{"formula": "Ru2PtAgAl4", "sg": "#166", "xc": "PW91", "density of states within about 0.2 eV of the Fermi energy [states/eV per atom]": 0.593}
{"formula": "hcp La", "sg": "P63/mmc", "xc": "MACE-MPA-0 (machine-learned potential)", "frequency of the lowest Γ-point optical mode (negative values denote imaginary frequencies) [1/cm]": 28.62}
{"formula": "W2MoSi6", "sg": "C222", "xc": "PET-OMat-S (machine-learned potential)", "remark": "without LO-TO splitting", "highest-frequency Γ mode without LO–TO splitting [1/cm]": 414}
{"formula": "RbYCr2O6", "sg": "#123", "case": "-2.4% uniaxial strain along [100]", "xc": "MACE-MPA-0 (machine-learned potential)", "volume per atom [A^3/atom]": 11.6}
{"formula": "MnBi2S4", "case": "2D sheet", "xc": "WC", "magnetic moment [μB per atom]": 0.71}
{"formula": "CoAgCu", "sg": "P3m1", "xc": "MACE-MPA-0 (machine-learned potential)", "remark": "not the ground state; without LO-TO splitting", "highest-frequency Γ mode without LO–TO splitting [1/cm]": 207}
{"formula": "WHfS3Te", "sg": "#156", "xc": "rev-vdW-DF2", "E_form [eV atom⁻¹]": -0.91}
{"formula": "cubic Laves phase LuAl2", "sg": "Fd-3m", "case": "+1.5% biaxial strain in the (001) plane", "xc": "GGA-PBE", "volume per atom [A^3/atom]": 19.9}
{"formula": "BiMn2AsO6", "sg": "#146", "xc": "GGA-PBE", "volume per atom [A^3/atom]": 13.1}
{"formula": "MgGeO3", "sg": "R32", "xc": "mBJ", "computed lowest direct bandgap [eV]": 5.001, "observed": "MgGeO3 (Pbca): optical gap = 5.68 eV (polycrystal, 295 K, diffuse reflectance)"}
{"formula": "Ir3Pd", "sg": "#221", "case": "on the lattice of Ni3Pd", "xc": "PET-OMat-S (machine-learned potential)", "bulk modulus [GPa]": 766}
{"formula": "γ-trisilicon tetranitride", "sg": "#227", "case": "at 15 GPa", "xc": "GGA-PBEsol", "volume per atom [A^3/atom]": 7.9, "observed": "Si3N4 (P63/m) at ambient pressure: volume = 10.40 Å³/atom (295 K, diffraction)"}
{"formula": "α′-Ag3In", "sg": "Pm-3m", "case": "+1.6% biaxial strain in the (111) plane, other dimensions held", "xc": "GGA-PBE", "⟨dNN⟩ [angstrom]": 3.012, "shortest Ag–neighbor distance in the first coordination shell [angstrom]": 3.012, "maximum first-shell bond length around silver [angstrom]": 3.043}
{"formula": "PtCoTe2", "sg": "#166", "xc": "GGA-PBE", "volume per atom [A^3/atom]": 22.6}
{"formula": "Cd3Sn3SSe5", "sg": "#156", "xc": "LAK", "CBM effective mass [m_0]": 0.82}
{"formula": "MnHgSe2", "sg": "#8", "xc": "LDA+U", "magnetic moment [μB per atom]": 0.00}
{"formula": "Ni3Cu3InSn", "sg": "#25", "xc": "r²SCAN", "mass density [g cm⁻³]": 8.327, "⟨dNN⟩ [angstrom]": 2.432, "unit-cell edge length a [angstrom]": 2.978, "lattice parameter b [angstrom]": 7.407, "c lattice constant [angstrom]": 5.426, "d_avg (Cu site to first-shell neighbours) [angstrom]": 2.700}
{"formula": "Ag2LiScI6", "sg": "#225", "case": "at 6 GPa", "xc": "GGA-PBE", "remark": "doubtful", "density of states within about 0.2 eV of the Fermi energy [states/eV per atom]": 0.169}
{"formula": "Pb2SnHfO6", "sg": "#160", "xc": "SevenNet-l3i5 (machine-learned potential)", "frequency of the lowest Γ-point optical mode (negative values denote imaginary frequencies) [1/cm]": -89.81}
{"formula": "ordered GaTe0.5Se0.25S0.25", "sg": "#156", "xc": "vdW-DF-C09", "volume per atom [A^3/atom]": 26.8}
{"formula": "SrAl2SnO6", "sg": "P4/mmm", "xc": "GGA-PBE", "E_form [eV atom⁻¹]": -2.33}
{"formula": "ordered Ge0.75Si0.25", "sg": "#8", "case": "+3% biaxial strain in the (001) plane", "xc": "GFN1-xTB (tight binding)", "volume per atom [A^3/atom]": 24.6}
{"formula": "Zn2HfSiO6", "sg": "#146", "xc": "GGA-PBE", "computed VBM–CBM gap [eV]": 3.54}
{"formula": "SnTiMoS6", "sg": "#8", "xc": "rev-vdW-DF2", "volume per atom [A^3/atom]": 19.8}
{"formula": "InAlO3", "sg": "R32", "case": "+0.5% biaxial strain in the (0001) plane", "xc": "r²SCAN", "remark": "doubtful", "directionally averaged hole effective mass (harmonic mean) [m_0]": 1.742}
{"formula": "RuNiAl3", "sg": "I4mm", "case": "at 7.5 GPa", "xc": "GGA-PBEsol", "density of states within about 0.2 eV of the Fermi energy [states/eV per atom]": 0.315}
{"formula": "silicon(IV) oxide", "sg": "#180", "case": "+2.4% biaxial strain in the (0001) plane", "xc": "Tersoff (force field)", "volume per atom [A^3/atom]": 14.5, "observed": "unstrained SiO2 (P6222): volume = 13.23 Å³/atom (diffraction)"}
{"formula": "chromium diantimonide", "sg": "#34", "case": "-2.4% uniaxial strain along [010]", "xc": "CHGNet 0.3.0 (machine-learned potential)", "volume per atom [A^3/atom]": 22.6, "observed": "unstrained CrSb2 (Pnnm): volume = 22.59 Å³/atom (diffraction)"}
{"formula": "HfZr3O8", "sg": "P-4m2", "xc": "PET-OMat-S (machine-learned potential)", "volume per atom [A^3/atom]": 11.5}
{"formula": "zirconium disulphide", "case": "2D sheet", "xc": "HSEsol", "CBM depth below vacuum [eV]": 5.11}
{"formula": "BaNi2PAs", "sg": "#99", "case": "spins ferromagnetic", "xc": "rVV10", "magnetic moment [μB per atom]": 0.10}
{"formula": "Zr3Sc", "sg": "Pm-3m", "xc": "GGA-PBE", "bulk modulus [GPa]": 81}